First-principles data

BiSBr in P3m1
functional: HSE
calculated least direct gap: 2.40 eV
lab value: BiSBr (Pnma): smallest direct gap = 2.25 eV (nanostructure, optical absorption)

Rb4MgI6 in R-3c, rhombohedral
functional: r²SCAN
calculated band gap: 4.06 eV